DFT results

compound	symmetry	case	experimental value	functional	remark	result
B3AlN4	P3m1	-	-	GGA-PBEsol	-	cell volume per atom 7 Å³ per atom
CdTe	Fm-3m	on the lattice of MnTe	-	rSCAN	-	density of states N(E) averaged over approximately EF ± 0.2 eV 0.338 states/eV per atom; mean Fermi speed 5.652 10⁵ m/s
Lu2YSc3O9	P3m1	-	-	r²SCAN	-	cell length a 3.503 angstrom; lattice parameter c 17.03 angstrom; volumetric mass density 6.584 g/cm^3; mean NN distance 2.177 angstrom; shortest Y–neighbor distance in the first coordination shell 2.151 angstrom; longest Y–neighbour distance in the first coordination sphere 2.151 angstrom
D023 HfAl3	-	+3% biaxial strain in the (110) plane, other dimensions held	-	GGA-PBEsol	-	density of states N(E) averaged over approximately EF ± 0.2 eV 0.285 states/eV per atom; E_strain 24.94 meV atom⁻¹; average in-plane stress (tensile positive) 7.391 GPa
Nb2CN	Pmmn	-	-	PET-OMat-S (machine-learned potential)	-	cell volume per atom 11 Å³ per atom
GeBiSbS4	I-4m2	at 4 GPa	-	GGA-PBEsol	-	volumetric strain -5.402 %
ordered AlP0.5As0.5	R3m	+1% biaxial strain in the (0001) plane	-	GW (G₀W₀@PBE)	-	theoretical lowest direct bandgap 2.936 eV
zinc-blende BP	F-43m	-	highest zone-centre phonon = 794 cm⁻¹ (zinc blende, 300 K, Raman scattering)	r²SCAN	without LO-TO splitting	highest Γ-point phonon frequency 818 cm⁻¹
Sc6C5N	C2/m	-	-	r²SCAN	-	formation energy -0.6 eV/atom
ordered Zn0.5Cd0.5S0.25Se0.25Te0.5	Pmm2	-	-	WC	-	theoretical lowest direct bandgap 0.380 eV
SiO2	P6222	-3% biaxial strain in the (10-10) plane	unstrained SiO2 (P42/mnm): highest zone-centre phonon = 966.2 cm⁻¹ (Raman)	GGA-PBEsol	without LO-TO splitting	highest Γ-point phonon frequency 1222 cm⁻¹
ordered GaTe0.5Se0.25S0.25	P3m1	-	-	GW (G₀W₀@PBE)	-	theoretical VBM–CBM gap 0.5 eV